First-principles data

## Ba₂O₆SnTi in P4/mmm, Pmm2 starting configuration
DFT-r2SCAN results
mean atomic volume: 13.4 Å³/atom

## Co₂OS in P-6m2, at 5 GPa
DFT-PBEsol results
mean atomic volume: 9.8 Å³/atom

## cubic perovskite potassium magnesium fluoride
DFT-PBEsol results
mean atomic volume: 12.7 Å³/atom
lab value: volume 12.67 Å³/atom (diffraction)

## bulk Janus 3R-MoSSe, -1% uniaxial deformation along [11-20]
MACE-MPA-0+D3(BJ) (machine-learned potential) results
mean atomic volume: 18.5 Å³/atom

## scandium tantalate (ScTaO₄) in P-4m2, at 7.5 GPa
DFT-PBEsol results
mean atomic volume: 10.1 Å³/atom

## Ta4Co6RhCu in Cm, -1.6% biaxial strain in the (100) plane
SevenNet-l3i5 (machine-learned potential) results
mean atomic volume: 13.0 Å³/atom

## hexagonal nickel selenide
vdW-DF-cx results
mean atomic volume: 15.4 Å³/atom
lab value: volume 15.55 Å³/atom (diffraction)

## CuNiF4 in Cmmm, +1.5% uniaxial strain along [100]
DFT-PBE results
remark: doubtful
mean atomic volume: 11.8 Å³/atom

## VOF in P21/c, -0.5% uniaxial strain along [001]
DFT-PBEsol results
mean atomic volume: 10.0 Å³/atom

## gahnite (zinc aluminate), -0.8% uniaxial deformation along [001]
DFT-PBE results
mean atomic volume: 9.7 Å³/atom
lab value: unstrained ZnAl2O4 (Fd-3m): volume 9.44 Å³/atom (diffraction)

## cubic lithium iodide
PBE+D3 results
mean atomic volume: 26.1 Å³/atom
lab value: volume 27.00 Å³/atom (diffraction)

## Co₂InNi in I4/mmm
PET-OMat-S (machine-learned potential) results
mean atomic volume: 13.1 Å³/atom

## CNV₈ in P4/mmm
DFT-PBE results
mean atomic volume: 12.3 Å³/atom

## NbO₆Pb₂Sc in Amm2
MACE-MPA-0 (machine-learned potential) results
mean atomic volume: 14.5 Å³/atom

## NbSe₈Ti₂W in P3m1, at 6 GPa
PBE+D3(BJ) results
mean atomic volume: 18.9 Å³/atom

## CeS₆Sr₂W in P4/mmm
SevenNet-0 (machine-learned potential) results
mean atomic volume: 25.7 Å³/atom

## TiNi4Al in F-43m, -0.8% biaxial strain in the (001) plane
DFT-r2SCAN results
mean atomic volume: 11.9 Å³/atom

## Au₂Ga in I4/mmm
PBEsol+D3(BJ) results
mean atomic volume: 16.2 Å³/atom
lab value: Au2Ga (Cmc21): volume 16.81 Å³/atom (diffraction)

## AlO₂Se₂Ta in Cmmm
DFT-PBEsol results
mean atomic volume: 15.3 Å³/atom

## ordered SrZr₀.₅Ti₀.₅O₃ in P4/mmm
DFT-PBE results
mean atomic volume: 13.5 Å³/atom

## ClCs₂NRb₂ in Pm
DFT-PBEsol results
mean atomic volume: 36.6 Å³/atom

## hafnium germanate (HfGeO₄) in Cmmm
DFT-PBEsol results
mean atomic volume: 10.9 Å³/atom
lab value: HfGeO4 (I41/a): volume 10.34 Å³/atom (diffraction)

## Au₂In₃Ni₂Sn₃ in P3m1, +0.8% isotropic strain within the (10-10) plane
SevenNet-l3i5 (machine-learned potential) results
mean atomic volume: 21.8 Å³/atom

## ReS₈Ta₂W in Pmm2, +1% isotropic strain within the (010) plane
PBE+D3(BJ) results
mean atomic volume: 18.2 Å³/atom